According to SevenNet-l3i5 (machine-learned potential), Y<sub>2</sub>In<sub>2</sub>S (yttrium indium sulfide) (R-3m, No. 166) has a formation energy of -0.9 eV/atom. At the PBEsol level, BeHg<sub>2</sub>STe<sub>2</sub> (P3m1, No. 156) shows a lowest optical phonon at the zone centre (negative if imaginary) of -50.17 cm⁻¹. According to r²SCAN, Sr<sub>2</sub>Mg<sub>2</sub>PdPtSi<sub>4</sub> (C222, No. 21) (under biaxial strain of +0.75% in the (100) plane) has a longest distance from Mg to its first shell of neighbours of 2.627 Å and a strain normal to the (100) plane of -0.523 %. At the r²SCAN level, Mo<sub>2</sub>N (molybdenum nitride) (P-31m, No. 162) (remark: without LO-TO splitting) shows a highest zone-center phonon of 609 cm-1. At the HSE06 level, Cs<sub>2</sub>Na<sub>2</sub>TiTe<sub>4</sub> (cesium sodium titanium telluride) (C222, No. 21) shows a lattice constant a of 7.281 Å, a lattice constant b of 15.13 Å, a lattice constant c of 7.214 Å, a density of 3.636 g/cm³ and a mean distance to the nearest neighbour of 3.014 Å. At the r²SCAN level, Cs3KAu2AsP (Pm) (-2% biaxial strain in the (001) plane) shows a lowest optical phonon at the zone centre (negative if imaginary) of 37.44 cm⁻¹. At the r²SCAN level, BeZnTe<sub>2</sub> (beryllium zinc telluride) (Pmn2<sub>1</sub>, No. 31) shows a mean lattice thermal conductivity at 300 K of 16.12 W/(m K) and a mean lattice thermal conductivity at 300 K with a single isotope of each element of 17.18 W/(m K). According to HSE06, ScRh2Si2 (Fmmm) has a density of states within about 0.4 eV of the Fermi level of 0.309 states/eV per atom. At the r²SCAN level, rock-salt ZrN shows a density of states within about 0.4 eV of the Fermi level of 0.322 states/eV per atom. According to PET-OMat-S (machine-learned potential), V<sub>4</sub>FeNi intermetallic (P4/mmm, No. 123) has a lowest optical phonon at the zone centre (negative if imaginary) of 110.0 cm⁻¹. According to r²SCAN, CaMg<sub>3</sub>Zn intermetallic (I4mm, No. 107) has a resistivity times mean free path, ρλ (along c) of 10.56 10⁻¹⁶ Ω m². At the MEAM (force field) level, CoNi<sub>5</sub> intermetallic (P4/mmm, No. 123) (-0.8% strain applied along the [110] axis) shows an energy relative to the unstrained cell of 0.355 meV/atom and a uniaxial stress, positive in tension of -1.293 GPa. According to r²SCAN, PbMgCd2TeSSe2 (P1) has a mean electronic relative permittivity of 6.575 and a long-wavelength refractive index (mean over directions) of 2.564. At the Stillinger-Weber (force field) level, Si-III (under biaxial strain of -1.6% in the (001) plane) shows an energy relative to the unstrained cell of 2.571 meV/atom and a mean in-plane stress, positive in tension of -1.421 GPa. According to r2SCAN+rVV10, SnSH<sub>2</sub> (Cm, No. 8) (using the GeSH<sub>2</sub> cell parameters) (remark: doubtful: it relaxed to a cell whose proportions differ from the given one's by over 8%; without LO-TO splitting) has a highest zone-center phonon of 4359 cm-1. At the r²SCAN level, MgYScHfO6 (R3) (-2.4% biaxial strain in the (0001) plane) shows a static dielectric constant of 15. At the evGW0@r2SCAN level, β-KrF<sub>2</sub> shows a computed smallest direct gap of 8.129 eV. At the PET-MAD-S 1.6 (machine-learned potential) level, Cs2PbCl2At2 (I4/mmm) shows a shear modulus (Hill average) of 8.91 GPa, a Young's modulus (Hill average) of 22.03 GPa, an elastic constant C11 of 32.24 GPa, an elastic constant C12 of 8.21 GPa, an elastic constant C13 of 3.87 GPa and an elastic constant C33 of 29.53 GPa. At the TM level, BeCdHgTe3 (Cm) shows an electron effective mass of 0.10 m_e. According to r2SCAN+SOC, Li<sub>2</sub>MgGeS<sub>4</sub> (I-4, No. 82) has a formation energy of -1.2 eV/atom. According to r²SCAN, Ca<sub>3</sub>Cu<sub>2</sub>Zn<sub>2</sub>P<sub>4</sub> (calcium copper zinc phosphide) (P-3m1, No. 164) has a volume of 19 Å³/atom. Experiment gives it a volume of 18.71 Å³/atom (diffraction). At the HSE06 level, BeSnGe2P4 (I-4) shows a volume of 21 Å³/atom. At the r²SCAN level, CsRbTe (cesium rubidium telluride) (P4/nmm, No. 129) (under biaxial strain of +3% in the (001) plane) shows a volume of 58 Å³/atom. At the r2SCAN+D3(BJ) level, Rb2LiTcO4 (I-4) shows a computed band gap of 0.7 eV. According to vdW-DF3-opt2, Ta<sub>2</sub>Nb<sub>3</sub>VAsP<sub>5</sub> (Cm, No. 8) has a computed band gap of 0.0 eV. According to HSE06, B1 InN (ε = +3% along [110], all other strain components zero) has a computed smallest direct gap of 1.437 eV, an energy relative to the unstrained cell of 11.73 meV/atom and a uniaxial stress, positive in tension of 9.706 GPa. In the lab, unstrained InN (P63mc) shows a band gap of 0.7 eV (300 K, direct). At the LDA+SOC level, ReRh<sub>2</sub> intermetallic (Immm, No. 71) shows a computed band gap of 0.0 eV. At the r2SCAN+SOC level, PdPtF<sub>6</sub> (palladium platinum fluoride) (R-3, No. 148) (+0.5% strain applied along the [0001] axis) shows a density of states within about 0.2 eV of the Fermi level of 1.094 states/eV per atom. At the r²SCAN level, Cd<sub>3</sub>PbTe<sub>4</sub> (cadmium lead telluride) (Pmm2, No. 25) shows a hole mass (harmonic mean over directions) of 0.758 m_e. According to HSEsol, MnCoRuSn intermetallic (Pmmm, No. 47) has a volume of 15 Å³/atom. According to HSE06, Sc<sub>2</sub>SbSe (P4/mmm, No. 123) (using the In<sub>2</sub>SbSe cell parameters) (remark: without LO-TO splitting) has a highest zone-center phonon of 201 cm-1. According to PBEsol, Na<sub>2</sub>FeBr<sub>4</sub> (sodium iron bromide) (Cmmm, No. 65) has a density of states within about 0.4 eV of the Fermi level of 0.469 states/eV per atom, a spin polarisation near the Fermi level of -99.98 %, a highest zone-centre vibration of the computed cell of 204.4 cm⁻¹ and a largest spin moment on one atom of 3.516 μB.